- (100) Ca2MoO5 surface in C2, no. 5, 4.3 Å film: LAK ionization potential 5.04 eV
- Ga6AlBP4Sb4 in Cm: PET-OMAD-S (machine-learned potential) volume 22.7 Å³ per atom
- (110) Ni4CuSn surface in C2/m, no. 12, 13.0 Å film: BEEF-vdW density of states within about 0.2 eV of the Fermi level 1.077 states/eV per atom
- Au2Zn3 in Fdd2, (100) surface, 9.2 Å film: r²SCAN+D4 work function 4.69 eV
- ellisite (Tl3AsS3): r²SCAN density 6.733 g/cm³, mean distance to the nearest neighbour 2.596 Å, lattice constant a 9.705 Å, lattice constant c 7.113 Å, mean distance from S to its nearest neighbour 2.259 Å [observed: density = 7.18 g/cm³ (ellisite, calculated from X-ray cell), a = 9.571, c = 6.989 Å (ellisite, hexagonal axes, X-ray diffraction)]
- BaCaCdSb2 in Cmc21, neutral Sb-on-Cd antisite, 30-atom cell: r²SCAN mean outward shift of the defect site's first shell of neighbours 0.162 Å, largest shift of a host atom 0.253 Å
- MoRh2Zn in P4/mmm, no. 123, neutral zinc antisite on the molybdenum site, 32-atom cell: PBEsol density of states within about 0.4 eV of the Fermi level 0.577 states/eV per atom
- Pd7In in Fm-3m, no. 225, silver substituting for indium, 1 in 4: r²SCAN lattice constant a 7.891 Å, mean distance from the doped site to its 12 nearest neighbours 2.793 Å, change in volume per atom -0.374 %
- LuSi2NbO8 in I-4, no. 82: DD-r²SCANH calculated widest gap near the Fermi level 5.044 eV, calculated gap between filled and empty levels 5.044 eV
- Mn3Ni in I4/mmm, Mo substituting for Mn (site 1 of 2), 1 in 24: PBEsol+DMFT largest lasting moment of a d shell in the paramagnet 1.127 μB, largest instantaneous moment of a d shell 2.339 μB
- (100) MgPt4Pd4 surface in I4/mmm, no. 139, 8.3 Å film: r²SCAN surface energy 2.05 J/m²
- RhCu5 in Cmmm, no. 65, neutral rhodium antisite on the copper site (site 3 of 3), 36-atom cell, Cu-rich: PET-OMat-S (machine-learned potential) defect formation energy 0.17 eV
- Na2PbI4 in Cmmm, no. 65, antimony substituting for lead, 1 in 4: HSE06 calculated widest gap near the Fermi level 2.102 eV, calculated gap between filled and empty levels 0.024 eV, net spin moment of the cell 1 μB, largest spin moment on one atom 0.559 μB
- LaYAsSb in R3m, (11-20) surface, 6.5 Å film: HSE06 ionization potential 3.77 eV
- Ru5Rh in R32, no. 155, neutral ruthenium vacancy (next to 2 Rh and 10 Ru), 24-atom cell, Ru-rich: PBEsol defect formation energy 2.77 eV
- Ga7As5Sb2 in P1, no. 1, neutral oxygen interstitial, 28-atom cell, from the pure elements: r²SCAN+D3(BJ)-ATM defect formation energy -1.11 eV
- Sc2Ag2SnS6 in C2/m, no. 12: HSE06 mean electron mass 0.64 electron masses
- Sb2STe2 in Cm, no. 8, bromine substituting for sulfur (3-fold site), 1 in 6: HSE06+D3(BJ) calculated gap between filled and empty levels 0.000 eV
- (010) CuGeNO surface in Pmc21, no. 26, 6.7 Å film: r²SCAN surface energy 1.34 J/m²
- (0001) RhCu3Ga3 surface in P63/m, no. 176, 10.3 Å film: AM05 work function 4.50 eV
- TiSi2C3 in Cm: GW (G0W0 from HSE06) calculated widest gap near the Fermi level 2.610 eV, calculated gap between filled and empty levels 2.610 eV
- Ti4Nb3N7 in C2/m, neutral Ti vacancy (site 2 of 2), 42-atom cell, from the pure elements: HSE06 (remark: doubtful: it includes the strain energy of another functional's geometry) defect formation energy 2.60 eV
- (001) In2S2Se surface in C2/c, no. 15, 6.0 Å film: r²SCAN electron affinity 4.50 eV
- Ba2In2O5 in C2/c, no. 15: HSE06 calculated widest gap near the Fermi level 2.122 eV, calculated gap between filled and empty levels 2.122 eV [observed: Ba2In2O5 (Ima2): optical gap = 2.94 eV (at an unstated temperature, by diffuse reflectance spectroscopy, on a polycrystal)]
- MgHgZnS3 in P3m1, no. 156, antimony substituting for mercury (site 2 of 2), 1 in 6: r²SCAN+D3(BJ) (remark: doubtful: the moment doesn't fit the electron count, so bands are partly filled on this k-mesh) net spin moment of the cell 0.778 μB, largest spin moment on one atom 0.083 μB
- KScTi2O6 in C2/c, no. 15: PBEsol (remark: without LO-TO splitting) top optical phonon 881 cm⁻¹
- kesterite Cu2ZnGeS4 in I-4, no. 82, nickel substituting for copper (site 2 of 2), 25% Ni: PBE0 (remark: doubtful: the step to a band edge, which was taken from another method's bands, may not hold here) calculated widest gap near the Fermi level 2.277 eV, calculated gap between filled and empty levels 2.277 eV [observed: undoped Cu2ZnGeS4 (I-4): band gap = 2.11 eV (10 K, optical transmission)]
- ZnSe in R3m, no. 160: PBEsol energy of formation -0.66 eV per atom [observed: ZnSe (F-43m): formation enthalpy = -0.846 eV/atom]
- 1T-VSe2 in P-3m1, no. 164, lanthanum substituting for vanadium, 1 in 9: HSEsol net spin moment of the cell 8.345 μB, largest spin moment on one atom 1.709 μB
- PdAuNiSn2 in P3m1, no. 156: PET-OMat-S (machine-learned potential) (remark: without LO-TO splitting) top optical phonon 198 cm⁻¹
- (100) TmCo2Ge2 surface in I4/mmm, no. 139, 3.9 Å film: LDA+U calculated band gap 0.00 eV
- (10-11) In2Te3 surface in R-3c, no. 167, 12.2 Å film: HSE06 (remark: doubtful: it includes the strain energy of another functional's geometry) surface energy -0.01 J/m²